Simulation summary

With DFT-PBEsol, we obtain for B6Ba2CuO12 (R-3, rhombohedral) a largest on-site spin moment of 0.678 μ_B.
With GFN1-xTB (tight binding), we obtain for Mo4S3Se4Te (P3m1, trigonal) (remark: doubtful: it relaxed to a cell whose proportions differ from the given one's by over 8%; without LO-TO splitting) a maximum zone-center phonon frequency (no LO-TO splitting) of 396 1/cm.
With DFT-PBE, we obtain for F2HfN2Sn (P-4m2, tetragonal) an electron band mass of 0.34 m_e.
Calculations on Bi4GeTe7 (P-3m1, trigonal) with HSE03 yield a calculated Eg of 0.63 eV. Measurements on it find a band gap of 0.17 eV (layered, alternating Bi2Te3 quintuple and GeBi2Te4 septuple layers, PbBi4Te7 type, single crystal, 23 K, ARPES).
With AM05, we obtain for FOTi (R-3m, rhombohedral) (-1% biaxial strain parallel to (0001)) a net magnetic moment μ of 0.33 μB/atom.
With DFT-PBEsol, we obtain for Cd2HgS2Se (P3m1, trigonal) a density of 6.042 g/cm³, a mean distance to the closest neighbouring atom of 2.551 Å, an a-axis lattice constant of 4.188 Å, a unit-cell edge length c of 10.28 Å and an average nearest-neighbor distance at the 4-coordinate Hg site of 2.606 Å.
With revPBE, we obtain for Nb2Ta (Fmmm, orthorhombic) (-2.4% biaxial strain in (001), no Poisson relaxation) a calculated Eg of 0.00 eV.
With DFT-PBEsol, we obtain for Mg3Pd3As4 (P-43m) (+1.6% uniaxial strain along [111], other dimensions held) a DOS near EF (about ±0.2 eV) of 0.539 states/eV per atom, a strain energy per atom of 1.677 meV atom⁻¹ and a stress along the uniaxial loading direction (positive for tension) of 1.634 GPa.
Calculations on CdI2Mg3N2 (Cmm2, orthorhombic) (uniaxially strained by +2.4% along [010], zero transverse strain) with DFT-PBEsol yield a calculated Eg of 0.84 eV.
With WC, we obtain for rock-salt SSc (+1% biaxial strain parallel to (001)) (remark: without LO-TO splitting) a maximum zone-center phonon frequency (no LO-TO splitting) of 328 1/cm.
With DFT-PBE, we obtain for Ir3AgCu4Al8 (Cm) (-0.5% biaxial strain in the (100) plane) a longest Al bond length in the first coordination shell of 3.174 Å and a lattice strain perpendicular to the (100) planes of 0.417 %.
With DFT-PBEsol, we obtain for HfMgO6SrTi (F-43m, cubic) (in the unit cell of BaMgHfTiO6) a calculated Eg^dir of 1.518 eV.
Calculations on CaCrO4 (I41/amd, tetragonal) (-1.5% biaxial strain parallel to (001)) with DFT-PBE yield a harmonic mean of the directional hole effective masses of 4.578 m_e, a strain energy per atom of 2.944 meV atom⁻¹ and a ⟨σ∥⟩ (tension positive) of -2.002 GPa.
With WC, we obtain for CHfNNb (P-6m2, hexagonal) a volume per atom of 13.3 Å³ per atom.
Calculations on Ba2O6SnTi (P4/mmm, tetragonal) (+4.5% biaxial strain parallel to (001)) with PET-OMat-S (machine-learned potential) yield a strain energy per atom of 43.24 meV atom⁻¹ and a ⟨σ∥⟩ (tension positive) of 10.14 GPa.
Calculations on Fe3Mn2 (Fmmm, orthorhombic) with PET-OMat-S (machine-learned potential) (remark: without LO-TO splitting) yield a maximum zone-center phonon frequency (no LO-TO splitting) of 295 1/cm.
Calculations on Li5NaP2 (P3m1, trigonal) (+1% biaxial strain parallel to (0001)) with PET-OMAD-S (machine-learned potential) yield a strain energy per atom of 0.890 meV atom⁻¹ and a ⟨σ∥⟩ (tension positive) of 0.900 GPa.
Calculations on FeB-type LaSi (under 1 GPa) with DFT-PBEsol yield an a-axis lattice constant of 8.320 Å, a b of 3.942 Å, a unit-cell edge length c of 5.961 Å, a density of 5.673 g/cm³, a mean distance to the closest neighbouring atom of 2.789 Å and a d_min(La–first shell) of 3.099 Å. Experiment gives LaSi (Pnma) a = 8.392, b = 3.999, c = 6.062 Å (X-ray diffraction, on the paper's own axes). Experiment gives LaSi (orthorhombic, Pnma) at ambient pressure a density of 5.386 g/cm³ (X-ray density).
Calculations on zinc-blende BiGa (F-43m, cubic) (uniaxially strained by +1.6% along [001], zero transverse strain) with PBEsol+D3(BJ) yield a strain energy per atom of 1.456 meV atom⁻¹ and a stress along the uniaxial loading direction (positive for tension) of 1.033 GPa.
Calculations on La4Ti3O12 (R-3) with hybrid DFT (HSE06) yield a calculated Eg^dir of 4.533 eV. Experiment gives it a band gap of 3.95 eV (powder, diffuse reflectance onset).
Calculations on Fe4STe3 (I4mm) (at 6 GPa) with r²SCAN+rVV10 yield a net magnetic moment μ of 1.09 μB/atom.
With DFT-PBEsol, we obtain for LiNbSe3 (R-3c, rhombohedral) (under 16 GPa) a volume per atom of 18.4 Å³ per atom.
With HSE06@PBE, we obtain for monoclinic O2Zr (P21/c, monoclinic) (under 7.5 GPa) a calculated Eg of 5.97 eV. In the lab, O2Zr (P21/c) at ambient pressure shows a band gap of 5.5 eV.
Calculations on CdS (P63/mmc, hexagonal) with DFT-PBE yield a volume per atom of 21.2 Å³ per atom. Experimentally, CdS (F-43m) has a volume of 24.81 Å³/atom (diffraction).